Simulation summary

NbCoSn half-Heusler, -1.5% biaxial strain in the (001) plane
functional: DFT (PBE)
calculated smallest direct gap: 1.224 eV

WMo3S7Se [P3m1], +1% biaxial strain in the (0001) plane
functional: vdW-DF-C09
calculated smallest direct gap: 1.170 eV

trigonal ordered Si0.5Ge0.5 [P3m1, No. 156]
functional: DFT (r2SCAN)
volume: 21.3 Å³/atom

rhombohedral BiVC2 [R3m, No. 160]
functional: MACE-MPA-0+D3(BJ) (machine-learned potential)
volume: 15.4 Å³/atom

tetragonal TaVO4 [P-421m, No. 113]
functional: PET-OMat-S (machine-learned potential)
remark: without LO-TO splitting
highest zone-center phonon: 817 cm-1

ZrN [Fm-3m], at 9 GPa
functional: PET-OMat-S (machine-learned potential)
remark: without LO-TO splitting
highest zone-center phonon: 493 cm-1

wolframite-type ScTaO4
functional: hybrid DFT (HSE06)
calculated band gap: 5.75 eV

B2 WMo [Pm-3m]
functional: DFT (PBEsol)
density of states within about 0.2 eV of the Fermi level: 0.525 states/eV per atom
mean Fermi velocity: 6.267 10⁵ m/s

orthorhombic SrHfO3 [Amm2, No. 38]
functional: DFT (PBE)
remark: doubtful
electron effective mass: 0.53 m_e

tetragonal ordered Ga0.2Al0.8As [I-4, No. 82]
functional: PET-OMAD-S+D3(BJ) (machine-learned potential)
bulk modulus: 72 GPa

orthorhombic TaNb2C3 [Immm, No. 71], on the lattice of TaNb2N3
functional: LAK
density of states within about 0.2 eV of the Fermi level: 0.299 states/eV per atom

rhombohedral ScBi2FeO6 [R3, No. 146], +2.25% biaxial strain in the (0001) plane
functional: LAK
remark: not the ground state
magnetic moment: 0.50 μB/atom

monoclinic ordered Mg0.5Zn0.5O [Cm, No. 8], Cm order
functional: DFT (LDA)
energy relative to the Pm order: -2.261 meV/atom

tetragonal CdO [P4/nmm, No. 129]
functional: rVV10
volume: 14.7 Å³/atom
measured: CdO (Fm-3m): volume = 12.94 Å³/atom (diffraction)

trigonal Cd2SbCl [P3m1, No. 156]
functional: DFT (r2SCAN)
remark: doubtful: it includes the strain energy of another functional's geometry
formation energy: -0.42 eV/atom

monoclinic InP3O9 [Cc, No. 9], +1.6% biaxial strain in the (001) plane
functional: DFT (PBE)
volume: 14.2 Å³/atom
measured: unstrained InP3O9 (Cc): volume = 13.12 Å³/atom (diffraction)

rhombohedral GaAlAsSb [R3m, No. 160], -1% biaxial strain in the (0001) plane
functional: DFT (PBE)
remark: without LO-TO splitting
highest zone-center phonon: 341 cm-1

rhombohedral MoIr [R-3m, No. 166]
functional: DFT (PBEsol)
formation energy: -0.12 eV/atom

CdZn3SO3 [Pm]
functional: DFT (PBEsol)
remark: without LO-TO splitting
highest zone-center phonon: 531 cm-1

monoclinic ordered In0.25Ga0.75N [Cm, No. 8]
functional: GFN1-xTB (tight binding)
volume: 13.9 Å³/atom

trigonal HfMoS2Te2 [P3m1, No. 156], -0.8% biaxial strain in the (0001) plane
functional: rev-vdW-DF2
strain normal to the (0001) plane: 0.581 %

B6N5Sb [P-62m]
functional: rev-vdW-DF2
formation energy: -0.39 eV/atom

trigonal GeSc4Te7 [P-3m1, No. 164], +0.8% biaxial strain in the (0001) plane
functional: HSEsol
calculated band gap: 1.13 eV

rhombohedral ordered Si0.5Ge0.4Sn0.1 [R3m, No. 160]
functional: GFN1-xTB (tight binding)
density of states within about 0.2 eV of the Fermi level: 0.075 states/eV per atom

WMo5 [C2/m], +2% biaxial strain in the (100) plane
functional: DFT (r2SCAN)
volume: 16.1 Å³/atom

monoclinic Fe3PdNi2 [C2/m, No. 12]
functional: PET-OMat-S (machine-learned potential)
lowest optical phonon at the zone centre (negative if imaginary): 82.79 cm⁻¹

rhombohedral Mo2NbW2C5 [R-3m, No. 166], at 10 GPa
functional: MS2
volume: 10.2 Å³/atom

WMoTe4 [P-6m2], +3% biaxial strain in the (0001) plane, other dimensions held
functional: rev-vdW-DF2
mean distance to the nearest neighbour: 2.763 Å
shortest distance from Mo to its first shell of neighbours: 2.761 Å
longest distance from Mo to its first shell of neighbours: 2.761 Å

tetragonal AlTaO4 [I41md, No. 109], +3% biaxial strain in the (001) plane
functional: revPBE
calculated band gap: 2.91 eV

NiSc2O4 [I4/mmm]
functional: PET-OMat-S (machine-learned potential)
remark: without LO-TO splitting
highest zone-center phonon: 776 cm-1

rhombohedral LiVTe2 [R-3m, No. 166]
functional: PW91
magnetic moment: 0.51 μB/atom

orthorhombic ordered W0.25Mo0.75S2 [Imm2, No. 44], -1.2% biaxial strain in the (010) plane
functional: GFN1-xTB (tight binding)
remark: doubtful: it relaxed to a cell whose proportions differ from the given one's by over 8%
volume: 17.2 Å³/atom